Simulation summary

When ordered Ge1.5Si1.5N4 (space group C2) is calculated with PET-OMAD-S (machine-learned potential) (remark: without LO-TO splitting), the highest Γ-point phonon frequency is 906 cm^-1.
When ordered Ga0.75Al0.25As (space group P3m1) (+1.5% [0001] uniaxial strain, lateral dimensions fixed) is calculated with GFN1-xTB (tight binding) (remark: without LO-TO splitting), the highest Γ-point phonon frequency is 317 cm^-1.
When LaScO3 (space group P3m1) is calculated with PW91 (remark: without LO-TO splitting), the highest Γ-point phonon frequency is 568 cm^-1.
Measurements on unstrained GaN (P63mc) find a highest zone-centre phonon of 692 cm⁻¹ (300 K, inelastic x-ray scattering). We ran GFN1-xTB (tight binding) on wurtzite GaN (space group P63mc) (+2.4% biaxial strain in the (10-10) plane, other dimensions held) (remark: without LO-TO splitting) and found that its highest Γ-point phonon frequency is 425 cm^-1.
We ran PET-MAD-S 1.6 (machine-learned potential) on MgHgS2 (space group R3m) (-1.6% uniaxial strain along [11-20]) (remark: without LO-TO splitting) and found that its highest Γ-point phonon frequency is 334 cm^-1.
We ran DFT (r2SCAN) on Na3As (space group P63/mmc) (remark: without LO-TO splitting) and found that its highest Γ-point phonon frequency is 217 cm^-1.
We ran DFT-PBEsol on O3-type NaCrO2 (uniaxial [1-100] strain of -3%) (remark: not the ground state; without LO-TO splitting) and found that its highest Γ-point phonon frequency is 561 cm^-1.
We ran MACE-MPA-0 (machine-learned potential) on InAgO (space group P4/mmm) (remark: without LO-TO splitting) and found that its highest Γ-point phonon frequency is 248 cm^-1.
When CaIn2Si2 (space group P4mm) is calculated with MACE-MPA-0 (machine-learned potential) (remark: without LO-TO splitting), the highest Γ-point phonon frequency is 245 cm^-1.
When rock-salt TaC (space group Fm-3m) is calculated with DFT-PBEsol (remark: without LO-TO splitting), the highest Γ-point phonon frequency is 563 cm^-1.
We ran PET-OMAD-S (machine-learned potential) on InBP2 (space group P-4m2) (remark: without LO-TO splitting) and found that its highest Γ-point phonon frequency is 630 cm^-1.
We ran DFT-PBEsol on Ag2HgGe (space group F-43m) (remark: without LO-TO splitting) and found that its highest Γ-point phonon frequency is 112 cm^-1.
When a 2D form of PtS2 is calculated with MACE-MPA-0 (machine-learned potential) (remark: without LO-TO splitting), the highest Γ-point phonon frequency is 323 cm^-1.
We ran DFT-PBE on HgCdSeTe (space group R3m) (on the lattice of HgZnSeTe) (remark: without LO-TO splitting) and found that its highest Γ-point phonon frequency is 180 cm^-1.
We ran MACE-MPA-0 (machine-learned potential) on MgTiTa2O8 (space group P2) (remark: without LO-TO splitting) and found that its highest Γ-point phonon frequency is 830 cm^-1.
When Ge2ZrSiO6 (space group Pmm2) is calculated with MACE-MPA-0 (machine-learned potential) (remark: without LO-TO splitting), the highest Γ-point phonon frequency is 912 cm^-1.
We ran SevenNet-l3i5 (machine-learned potential) on Ba2Sc2CAs2 (space group P-6m2) (remark: without LO-TO splitting) and found that its highest Γ-point phonon frequency is 460 cm^-1.
We ran PET-OMat-S (machine-learned potential) on Pb2CGe (space group Cm) (remark: without LO-TO splitting) and found that its highest Γ-point phonon frequency is 506 cm^-1.
We ran DFT-PBE on TiNiSi (space group F-43m) (remark: without LO-TO splitting) and found that its highest Γ-point phonon frequency is 329 cm^-1.
We ran DFT-PBEsol on RbAuSe (space group Cmcm) (+2.4% biaxial strain parallel to (100), zero out-of-plane strain) (remark: without LO-TO splitting) and found that its highest Γ-point phonon frequency is 230 cm^-1.
We ran PET-OMat-S (machine-learned potential) on Ti5Co11 (space group P4mm) (remark: without LO-TO splitting) and found that its highest Γ-point phonon frequency is 314 cm^-1.
When ZrGeCSi (space group P3m1) is calculated with PET-OMAD-S (machine-learned potential) (remark: without LO-TO splitting), the highest Γ-point phonon frequency is 632 cm^-1.
When NbGe2 (space group I4/mmm) is calculated with PET-OMAD-S (machine-learned potential) (remark: without LO-TO splitting), the highest Γ-point phonon frequency is 203 cm^-1.
We ran DFT-PBE on NaTlIn2C2 (space group P-6m2) (remark: without LO-TO splitting) and found that its highest Γ-point phonon frequency is 493 cm^-1.
We ran SevenNet-0 (machine-learned potential) on MgLi2 (space group Fd-3m) (-1% (001) biaxial strain) (remark: without LO-TO splitting) and found that its highest Γ-point phonon frequency is 472 cm^-1.
We ran DFT-PBEsol on Na4Br3Cl (space group Pm-3m) (at 1 GPa) (remark: without LO-TO splitting) and found that its highest Γ-point phonon frequency is 181 cm^-1.
We ran SevenNet-l3i5 (machine-learned potential) on Ga4O4TeSe (space group Cmmm) (remark: without LO-TO splitting) and found that its highest Γ-point phonon frequency is 539 cm^-1.
When GaBP2 (space group P3m1) is calculated with DFT-PBEsol (remark: without LO-TO splitting), the highest Γ-point phonon frequency is 707 cm^-1.
We ran MACE-MPA-0 (machine-learned potential) on WNb2CN2 (space group Immm) (remark: without LO-TO splitting) and found that its highest Γ-point phonon frequency is 582 cm^-1.
When Cd2Zn2S3Se (space group P3m1) is calculated with DFT-PBEsol (remark: without LO-TO splitting), the highest Γ-point phonon frequency is 333 cm^-1.
When In2AlSb3 (space group I-4m2) (+0.5% biaxial strain in the (001) plane) is calculated with PET-OMat-S (machine-learned potential) (remark: without LO-TO splitting), the highest Γ-point phonon frequency is 290 cm^-1.
When SrSc2NbO6 (space group Pmc21) is calculated with MACE-MPA-0 (machine-learned potential) (remark: without LO-TO splitting), the highest Γ-point phonon frequency is 636 cm^-1.